GW (G₀W₀@LDA) predicts that clausthalite (lead monoselenide) has a calculated band gap of 0.39 eV. In experiments on it, the band gap is 0.26 eV (rocksalt, direct). PW91 gives tetragonal Ti2VC2N in I4mm, no. 107 a density of states within about 0.2 eV of the Fermi level of 0.429 states/eV per atom. GGA-PBEsol gives In in I4/mmm (+1% biaxial strain in the (110) plane) (remark: doubtful) an energy relative to the unstrained cell of 0.933 meV/atom. PET-OMAD-S (machine-learned potential) predicts that rhombohedral TlYTe2 in R-3m, no. 166 has a volume of 32.9 Å³/atom. GW (G₀W₀@LDA) gives wurtzite zinc(II) sulfide in P63mc, no. 186 a calculated band gap of 3.47 eV. As measured, it has a band gap of 3.91 eV (2H, 2 K, gap at Gamma). HSE predicts that rhombohedral tetraaluminium tricarbide (pressure: 16 GPa) has a calculated band gap of 2.18 eV. As measured, Al4C3 (R-3m) at ambient pressure has a band gap of 2.0 eV (approximate value). PBE+D3 predicts that cubic InTe (indium(II) telluride) in Fm-3m, no. 225 ((111)-plane biaxial strain: -3%) has a volume of 29.4 Å³/atom. As measured, unstrained InTe (Fm-3m) has a volume of 29.22 Å³/atom (diffraction). GGA-PBE gives L10 NiCu in P4/mmm a formation energy of 0.05 eV/atom.